Simulation summary

[DFT-r2SCAN] Nb₈Si in #63: mean atomic volume = 17.7 Å3/atom
[DFT-r2SCAN] YMn2Ga2 in I4/mmm: mean atomic volume = 18.4 Å3/atom
[r²SCAN+rVV10] Mn₃MoAs₃ in #63: largest local moment = 3.69 Bohr magnetons, net magnetization = 0.00 T, modulus of the electron spin polarization P(EF) = 0.00 %, E(lowest non-FM order) − E(FM) = -35 meV per magnetic atom
[DFT-HSE06] ZrFe₂O₄ in #82: calculated band gap = 1.92 eV
[DFT-r2SCAN] BeB10C4 in C2: calculated band gap = 1.59 eV
[r²SCAN+rVV10] Cd4AlPTe4 in F-43m: calculated band gap = 1.73 eV
[DFT-PBEsol] ordered U₂Co₂Ga₀.₅Al₀.₅ in #83: magnetic moment per atom = 0.00 Bohr magnetons per atom
[DFT-r2SCAN] Mn₄LuSi₂(211) surface in #136: workfunction = 4.12 eV
[DFT-r2SCAN] ordered Cd₀.₂Zn₀.₈O in #36: magnetic moment per atom = 0.00 Bohr magnetons per atom
[r²SCAN+rVV10] RuZrP₂ in #63: mass density = 6.74 g/cm3, ΔE vs. competing phases = 265 meV/atom, cohesive energy (E_coh) = 5.80 eV/atom, density of states at the Fermi level = 0.32 per eV per atom
[r²SCAN+U+rVV10] Ni₂CuBiO₆ in #12: mass density = 7.15 g/cm3, ΔE vs. competing phases = 156 meV/atom
[r²SCAN+rVV10] ordered CuSe₀.₂S₀.₈ in #164: mean atomic volume = 17.1 Å3/atom
[r²SCAN+U] MoFeO₄ in #109: mass density = 5.47 g/cm3, ΔE vs. competing phases = 30 meV/atom; vs measured: MoFeO4 (β (MnMoO4 type, monoclinic), C2/m): density = 4.368 g/cm³ (X-ray density)
[DFT-r2SCAN] Cu₂GeTeSe₂ in #44: magnetic moment per atom = 0.00 Bohr magnetons per atom
[DFT-r2SCAN] LuRu in Pm-3m: modulus of rigidity = 57 GPa, Young's modulus E = 149 GPa
[DFT-r2SCAN] Ho2Cu2O5 in Pna21: mean atomic volume = 12.9 Å3/atom; vs measured: volume = 13.10 Å³/atom (diffraction)
[r²SCAN+rVV10] MoGeBi in I4/mmm: calculated band gap = 0.00 eV
[DFT-r2SCAN] NbAlMg₂O₆ in #146: mass density = 4.31 g/cm3, ΔE vs. competing phases = 40 meV/atom, cohesive energy (E_coh) = 6.10 eV/atom
[DFT-r2SCAN] SnBeNb₆(201) surface in #200: workfunction = 3.93 eV
[DFT-r2SCAN] TaSn in Imm2: mean atomic volume = 20.4 Å3/atom
[DFT-HSE06] TiCsF₃ in #187: calculated lowest direct bandgap = 1.48 eV
[DFT-r2SCAN] Mo₃AlN₅ in #4 (remark: the magnetic order is undecided): magnetic moment per atom = 0.00 Bohr magnetons per atom
[DFT-r2SCAN] FeCoAl2 in I4/mmm: mass density = 5.88 g/cm3, ΔE vs. competing phases = 25 meV/atom, cohesive energy (E_coh) = 4.51 eV/atom, density of states at the Fermi level = 0.22 per eV per atom
[DFT-HSE06] VRu₂AlSr₂O₁₀ in #5: calculated band gap = 1.77 eV
[DFT-r2SCAN] Mn₂Li₆ON₂S in #99: largest local moment = 3.43 Bohr magnetons, net magnetization = 0.00 T, E(lowest non-FM order) − E(FM) = -906 meV per magnetic atom
[DFT-r2SCAN] Ga₅Pt₃ in #194: mean atomic volume = 16.8 Å3/atom
[DFT-r2SCAN] Sc2Be6C4O in R-3m: magnetic moment per atom = 0.00 Bohr magnetons per atom
[DFT-HSE06] Na₂TeO₃ in #14: mean atomic volume = 14.7 Å3/atom; vs measured: volume = 14.67 Å³/atom (diffraction)
[r²SCAN+U] Li₃MnC₃O₉ in #40: heat of formation = -1.86 eV/atom
[DFT-r2SCAN] MnMo₂WC₂ in #7: mean atomic volume = 12.1 Å3/atom
[r²SCAN+U] OsFeMn₂O₆ in #146: mass density = 6.92 g/cm3
[DFT-r2SCAN] CuSrS₂O₆ in #2: heat of formation = -1.80 eV/atom